Computed values

| formula | symmetry | case | functional | remark | result | lab value |
|---|---|---|---|---|---|---|
| Pd2ZrMg | I4/mmm | - | BEEF-vdW | - | electronic DOS in a window of about ±0.4 eV centered on the Fermi energy 0.711 states/eV per atom | - |
| Au3SbSe4 | P-43m | - | HSE06 | - | calculated band-gap energy 0.00 eV | - |
| Al2Ga3TlP6 | P3m1 | - | r2SCAN+rVV10 | doubtful: it includes the strain energy of another functional's geometry | heat of formation -0.43 eV/atom | - |
| AuLi2H5 | I4mm | - | PBEsol | - | heat of formation -0.17 eV/atom | - |
| HfK2Cl2I4 | C2/m | - | SevenNet-0 (machine-learned potential) | - | V/N 39.8 Å³ per atom | - |
| ZnPdLaCa | F-43m | - | HSE06 | - | B_0 51 GPa | - |
| AuLiH2 | R-3m | +3% uniaxial strain along [0001], other dimensions held | PET-MAD-S 1.6 (machine-learned potential) | - | total energy per atom referenced to zero strain 2.761 meV/atom; tension-positive uniaxial stress 2.726 GPa | - |
| Zn3Hg2CdS6 | P3m1 | - | PBEsol | - | electron effective mass 0.07 m_0 | - |
| NbRuCN | Amm2 | - | PBEsol | - | electronic DOS in a window of about ±0.2 eV centered on the Fermi energy 0.488 states/eV per atom | - |
| C3IN | P2_1/m | at 6 GPa | r2SCAN+D3(BJ) | - | lowest zone-center optical phonon frequency (negative if imaginary) 65.28 1/cm | - |
| MgHfZnGa | Pmmm | +1.5% biaxial strain in the (010) plane | r2SCAN+SOC | - | V/N 17.6 Å³ per atom | - |
| Mg2SeTe | R-3m | +1% uniaxial strain along [1-100], other dimensions held | DD-RSH-CAM | - | calculated direct band gap 2.060 eV | - |
| 1T-PdS2 | - | - | r2SCAN+D3(BJ) | without LO-TO splitting | highest-frequency Γ mode without LO–TO splitting 329 1/cm | PdS2 (Pbca): highest zone-centre phonon 482 cm⁻¹ (film, 10 nm, polarized Raman) |
| Ba2Zn2SiIn | P-6m2 | - | HSE06 | - | B_0 37 GPa | - |
| IrMoGeSi | Cmmm | - | PBEsol | without LO-TO splitting | highest-frequency Γ mode without LO–TO splitting 365 1/cm | - |
| Cd2SiO4 | C2/m | - | r2SCANh | - | calculated direct band gap 2.384 eV | - |
| Ni5Ag3 | Cmmm | - | r2SCAN | - | heat of formation 0.32 eV/atom | - |
| Ga5In2N7 | R3m | - | PBEsol | - | lowest zone-center optical phonon frequency (negative if imaginary) 49.20 1/cm | - |
| YFCl2 | C2/c | - | r2SCAN | - | V/N 20.6 Å³ per atom | - |
| Al5Ba | P6/mmm | - | r2SCAN | - | phonon-limited basal-plane resistivity at 300 K 16.26 μΩ cm; c-axis ρ_e-ph at 300 K 98.45 μΩ cm; electron-phonon coupling constant λ 0.913; electron mean free path at 300 K 6.220 nm | - |
| Mo5W2Zr | I4/mmm | - | EAM (force field) | - | lowest zone-center optical phonon frequency (negative if imaginary) 131.2 1/cm | - |
| SrMgAgSn2 | I-4m2 | - | SevenNet-l3i5 (machine-learned potential) | - | lowest zone-center optical phonon frequency (negative if imaginary) 16.62 1/cm | - |
| GeSnSTe | C2/m | - | SevenNet-l3i5 (machine-learned potential) | - | heat of formation -0.23 eV/atom | - |
| Al5WTi2 | Pmm2 | - | HSE06 | - | V/N 15.5 Å³ per atom | - |